First-principles data

antimonselite (Sb₂Se₃), sheet, 1L nanosheet by optB88-vdW => VBM depth below vacuum 5.4 eV; vs measured: Sb2Se3 (orthorhombic, Pbnm setting, Pnma): ionisation energy = 5.13 eV ((100) face, XPS valence band edge and secondary electron cut-off)
(100)-oriented tetragonal HfCo₂Si₂ surface in I4/mmm, 7.5 Å thin film by optB86b-vdW => work function 4.7 eV
rhombohedral BiSbMnFeO₆ in R3 by MS2 (remark: doubtful: the run may have ended in a false, metastable or unconverged electronic or spin state) => average DOS within approximately ±0.4 eV of the Fermi level 0.435 states/eV per atom, spin polarization near EF -20.53 %, maximum spin magnetic moment on a single atom 3.054 Bohr magnetons
Si5C3 in P-43m, neutral C-on-Si antisite (next to 4 Si), 32-atom cell, Si-rich by DFT-r2SCAN => E_f -3.4 eV